Within vdW-DF2, Ag3Rh3Ir6Al4 (space group Cm, no. 8) (keeping the Ag3Rh3Co6Al4 lattice) is found to have an electronic density of states near the Fermi level (within about 0.4 eV) of 0.761 states/eV per atom. TaTiCo6 (space group Pmm2, no. 25) was studied in r2SCAN (remark: doubtful), where its magnetization M equals 0.9 μB per atom. Within ωB97X, OsO4 (space group C2/c, no. 15) (at a pressure of 1.5 GPa) is found to have a calculated E_gap of 9.5 eV. CSe2 (space group Pa-3) was studied in DD-r2SCANH, where its calculated direct band gap equals 4.255 eV. Within r2SCAN-L, SrNiRuGe2 (space group I-4m2, no. 119) (under biaxial strain of +0.8% in the (100) plane) is found to have an electronic density of states near the Fermi level (within about 0.2 eV) of 0.357 states/eV per atom, an E(ε) − E(0) of 0.875 meV atom⁻¹ and an average of the two in-plane principal stresses (tension taken as positive) of 1.116 GPa. Within BLYP, Ni7AgCuSn3 (space group Imm2, no. 44) (remark: doubtful: it includes the strain energy of another functional's geometry) is found to have a ΔHf of 0.2 eV per atom. Within rev-vdW-DF2, Ti5Ir3Ga2 (space group P3m1, no. 156) (remark: doubtful: it includes the strain energy of another functional's geometry) is found to have a ΔHf of -0.4 eV per atom. Within PBEsol, Cr4PdAlS8 (space group F-43m, no. 216) (parallel (FM) spin order) is found to have a lattice constant a of 9.852 Å, a volumetric mass density of 4.153 g/cm^3 and an average nearest-neighbor distance of 2.305 Å. Within SevenNet-0 (machine-learned potential), WSTe (space group F-43m, no. 216) is found to have a Hill-averaged shear modulus GH of 10.69 GPa, a polycrystalline Young's modulus (Hill) of 29.07 GPa, a C11 of 46.74 GPa, a C12 of 28.40 GPa, a C44 of 11.85 GPa and a νH of 0.360. Within LDA, Hf2Si (space group I4/mcm, no. 140) is found to have an electronic density of states near the Fermi level (within about 0.2 eV) of 0.420 states/eV per atom. LiZrIrSi (space group F-43m, no. 216) was studied in RPA@r2SCAN, where its ΔHf equals -0.8 eV per atom. Ca2Ir4ZnSi3 (space group P-4m2, no. 115) was studied in r2SCAN, where its ΔHf equals -0.9 eV per atom. In2PAs (space group P-3m1) was studied in PBEsol, where its V/N equals 22 Å³ per atom. Within PBEsol, Mo4Rh8Co3Ni (space group Cm, no. 8) (under biaxial strain of -1% in the (010) plane) is found to have a lattice constant a of 10.54 Å, a cell parameter along the b axis of 8.518 Å, a cell length c of 5.305 Å, a volumetric mass density of 11.63 g/cm^3, an average nearest-neighbor distance of 2.592 Å and a d_min(Mo–first shell) of 2.575 Å. CaPbTl2Se2Br2 (space group R3m, no. 160) was studied in PBE0, where its calculated E_gap equals 2.3 eV. In6NSb5 (space group Pmmm, no. 47) was studied in PBEsol, where its optical reflectivity at a wavelength of 589 nm equals 76.28 %, its refractive index at 589 nm equals 2.414, its refractive index at 193 nm equals 0.343 and its optical extinction coefficient at a wavelength of 193 nm equals 2.049. Ba2SnBi2 (space group Immm, no. 71) was studied in HSE06, where its calculated E_gap equals 0.0 eV. NaBeSb (space group P4/nmm) was studied in r2SCAN, where its V/N equals 21 Å³ per atom. In the lab, NaBeSb (P63/mmc) shows a volume of 23.10 Å³/atom (diffraction). Na2HgSnCl6 (space group R3, no. 146) was studied in PBEsol, where its V/N equals 26 Å³ per atom. Ru2PtPdNi4 (space group Pmm2) was studied in LAK (remark: doubtful: it includes the strain energy of another functional's geometry), where its ΔHf equals 0.3 eV per atom. Mo2NbSnS8 (space group Amm2, no. 38) (uniaxial [001] strain of -2.4%, laterally clamped) was studied in rVV10, where its electronic density of states near the Fermi level (within about 0.4 eV) equals 0.446 states/eV per atom, its E(ε) − E(0) equals 4.532 meV atom⁻¹ and its uniaxial stress σ (positive in tension) equals -2.977 GPa. Within MACE-MPA-0 (machine-learned potential), Pd8Se7S (space group P1, no. 1) (at a pressure of 3 GPa) is found to have a V/N of 20 Å³ per atom. RbKCu2C4 (space group P-4m2, no. 115) (at a pressure of 2 GPa) was studied in rSCAN, where its V/N equals 21 Å³ per atom. Within HSE06, LaMn2SiN (space group Cmcm, no. 63) (uniaxial [100] strain of +0.75%) (remark: doubtful: the k-points may have missed a band edge, or a crossing of bands) is found to have a calculated E_gap of 0.2 eV. As4Se2S3 (space group C2/c, no. 15) (uniaxial [100] strain of -3.6%) was studied in HSE06+D3(BJ), where its calculated direct band gap equals 1.395 eV, its directional harmonic mean hole mass ⟨1/mh*⟩⁻¹ equals 0.388 m_e and its 50th-percentile optical transition energy equals 4.574 eV. Within r2SCAN, Hf4WN4 (space group I4/m, no. 87) (under biaxial strain of +2.4% in the (100) plane) is found to have a V/N of 13 Å³ per atom. full-Heusler Co2FeAl (under biaxial strain of +0.8% in the (110) plane) was studied in PBEsol, where its electronic density of states near the Fermi level (within about 0.2 eV) equals 0.280 states/eV per atom, its avg. Fermi velocity vF equals 6.054 10⁵ m/s, its spin polarisation near the Fermi level equals 52.55 %, its highest spin magnetic moment among all atomic sites equals 2.701 Bohr magnetons, its magnetocrystalline anisotropy energy (MAE, easy axis positive) equals -0.006 meV atom⁻¹ and its MCA energy density (+ easy axis, − easy plane) equals -0.085 MJ/m³. When CoFe0.5Al0.5 (Pm-3m) is measured, the ordered moment is 2.68 μB (film, 10 nm, for Fe, 300 K, XMCD sum rules). Cu7Al (space group I4/mmm, no. 139) was studied in LDA, where its electronic density of states near the Fermi level (within about 0.2 eV) equals 0.288 states/eV per atom. Sn2C3 (space group Imma, no. 74) was studied in r2SCAN+D3(BJ)-ATM, where its V/N equals 20 Å³ per atom. Within PBEsol, NaO2Br (space group C2/c) (on the lattice of NaO2Cl) is found to have an average nearest-neighbor distance of 1.900 Å and an average distance from the Br site to its 2 nearest neighbors of 1.746 Å. Within AM05, LaScO2Se (space group Cmcm) is found to have an electron effective mass of 0.54 m_e. Within PBEsol, Sr3MoO6 (space group C2/m, no. 12) (uniaxial [010] strain of -0.75%) is found to have a V/N of 15 Å³ per atom.